A (0 1 0)-oriented surface of marcasite-type RuAs2 (Pnnm, no. 58) (15.4-Å-thick slab) was studied in HSE06 (remark: doubtful: the step to a band edge, which was taken from another method's bands, may not hold here), where its calculated Eg^dir equals 0.977 eV. Within HSE06@PBE, a (1 1 0)-oriented surface of Ca3BN3 (P4/mmm, no. 123) (7.5-Å-thick slab) is found to have a calculated Eg^dir of 1.823 eV. Within HSE06@PBE, a sheet of NbMo2ReS8 (Pm) (2 layers) is found to have a calculated Eg^dir of 1.569 eV. Within PBEsol, a (0 1 0)-oriented surface of orthorhombic PbF2 (7.7-Å-thick slab) is found to have a calculated Eg^dir of 4.357 eV. In the lab, bulk PbF2 (CaF2 type, Fm-3m) shows a band gap of 5.0 eV (approximate). A 2D form of 2H-WTe2 (P6_3/mmc, no. 194) (3-layer-thick film) was studied in LDA, where its calculated Eg^dir equals 1.014 eV. Within PBE0@PBE, a (1 0 0)-oriented surface of ordered Cd0.8Hg0.2Te (I-4, no. 82) (20.5-Å-thick slab) is found to have a calculated Eg^dir of 1.975 eV. In experiments on bulk Cd0.8Hg0.2Te (alloy, F-43m), the band gap is 1.05 eV (300 K, optical transmission). A (1 0 0)-oriented surface of perovskite ZrBaS3 (14.2-Å-thick slab) was studied in HSE06@PBE, where its calculated Eg^dir equals 2.282 eV. In experiments on bulk ZrBaS3 (distorted perovskite, Pnma), the band gap is 1.81 eV (ceramic, 300 K, photoluminescence). A (1 1 0)-oriented surface of zinc-blende HgSe (F-43m, no. 216) (8.7-Å-thick slab) was studied in HSE06, where its calculated Eg^dir equals 1.279 eV. In experiments on bulk HgSe (F-43m), the band gap is 0.0 eV (zero-gap material).